Task: estimate the PBE result for Ga4AlP5 in No. 82.
Answer: calculated VBM–CBM gap 1.6 eV

Q: What does GLLB-SC give for In3AlP4 in P-4m2 (on the lattice of Ga3AlP4)?
A: The calculated VBM–CBM gap is 2.2 eV.
In experiments on In3AlP4 (alloy, P63mc), the band gap is 2.05 eV (nanostructure, 300 K, cathodoluminescence).

Q: What does PBEsol give for CdSn2GeO4 in Cm?
A: The calculated VBM–CBM gap is 0.9 eV.

Q: What does HSE06@PBE give for MgIn2O4 in No. 227 (lattice fixed to that of CdIn2O4)?
A: The calculated VBM–CBM gap is 3.0 eV.

Q: What does PBEsol give for KNaCl2 in P-3m1 (-0.75% biaxial strain in the (0001) plane)?
A: The calculated VBM–CBM gap is 4.8 eV.

Q: What does RPBE give for Mg3Se2S in No. 44?
A: The calculated VBM–CBM gap is 2.9 eV.

Task: estimate the LAK result for TaNbAl6 in No. 65 (under biaxial strain of -0.75% in the (010) plane).
Answer: calculated VBM–CBM gap 0.0 eV

Task: estimate the PBEsol0 result for sphalerite-type CdSe (under biaxial strain of +0.75% in the (111) plane).
Answer: calculated VBM–CBM gap 1.7 eV
Experiment gives unstrained CdSe (sphalerite, F-43m) a band gap of 1.7 eV (300 K, direct).

Q: What does r2SCAN give for Sn2Si4C3Ge3 in No. 156 ([1-100] axis strained uniaxially by +0.8%)?
A: The calculated VBM–CBM gap is 0.0 eV.

Q: What does r2SCAN0 give for Ge2SbAlTe5 in P3m1 (+2% biaxial strain in the (0001) plane, other dimensions held)?
A: The calculated VBM–CBM gap is 1.1 eV.

Task: estimate the PBE result for SrRuO2S in P4/mmm.
Answer: calculated VBM–CBM gap 0.0 eV

Task: estimate the PBE0@PBE result for Mg3Cd3SeTe5 in No. 156 (under biaxial strain of +1.2% in the (10-10) plane).
Answer: calculated VBM–CBM gap 2.0 eV

Q: What does TPSS give for TiSiC2 in No. 186?
A: The calculated VBM–CBM gap is 1.1 eV.

Q: What does WC give for CoCuSi2 in No. 26 (under biaxial strain of +2% in the (001) plane)?
A: The calculated VBM–CBM gap is 0.0 eV.

Q: What does HSE06 give for LaLuSc2O6 in No. 164 (biaxially strained by +1% in the (0001) plane, cell otherwise fixed)?
A: The calculated VBM–CBM gap is 4.8 eV.

Q: What does r2SCAN+D3(BJ) give for Al2PAs in No. 160?
A: The calculated VBM–CBM gap is 1.7 eV.